At the r2SCAN+rVV10 level, orthorhombic Al1 Bi2 Na3 in #72 shows a lowest optical phonon frequency at Γ of 45 cm⁻¹ and a highest Γ-point phonon frequency including LO–TO splitting of 281 cm⁻¹.
According to r2SCAN meta-GGA, monoclinic Li₂MnO₃ has a formation energy of -2.25 eV/atom. Experiment gives it a formation enthalpy of -1230 kJ/mol (powder, quoted experimental value).